{"compound": "delta-HfN", "system": "biaxial ε∥ = -1.2%, (110) plane", "method": "PET-OMAD-S (machine-learned potential)", "energy relative to the unstrained cell [meV/atom]": 5.314, "mean in-plane stress, positive in tension [GPa]": -6.196}
{"compound": "rhombohedral Y2C", "space_group": "R-3m", "system": "ε_[0001] = -3%, uniaxial", "method": "PBEsol", "remark": "without LO-TO splitting", "highest zone-center phonon [cm⁻¹]": 391}
{"compound": "cadmium thiogallate (CdGa2S4)", "system": "pressurized to 1.5 GPa", "method": "PBEsol", "elastic constant C13 [GPa]": 41.55, "elastic constant C33 [GPa]": 65.34, "elastic constant C44 [GPa]": 36.70, "Poisson's ratio (Hill average)": 0.287, "longitudinal speed of sound in a polycrystal [km/s]": 4.342, "transverse speed of sound in a polycrystal [km/s]": 2.373}
{"compound": "tetragonal AlZrCSi", "space_group": "P4/mmm", "method": "PBEsol", "elastic constant C13 [GPa]": 44.00, "elastic constant C33 [GPa]": 178.7, "elastic constant C44 [GPa]": 1.25, "Poisson's ratio (Hill average)": 0.401}
{"compound": "delafossite CuAlO2", "space_group": "R-3m", "observed": "linear thermal expansion coefficient 4.1 10⁻⁶/K (delafossite, along c)", "method": "PBEsol", "remark": "doubtful", "thermal expansion coefficient along the c axis at 300 K [10⁻⁶/K]": 1.591}
{"compound": "cubic Sr2Si", "space_group": "Fm-3m", "observed": "Sr2Si (Pnma): volume 33.35 Å³/atom (diffraction)", "method": "PET-OMAD-S (machine-learned potential)", "volume [Å³ per atom]": 35.5}
{"compound": "hexagonal Be", "space_group": "P6_3/mmc", "system": "pressurized to 2.5 GPa", "method": "PBE+D3", "resistivity times mean free path, ρλ (along c) [10⁻¹⁶ Ω m²]": 24.95}
{"compound": "AlAs", "method": "r2SCAN", "hole mass (harmonic mean over directions) [m_e]": 0.268}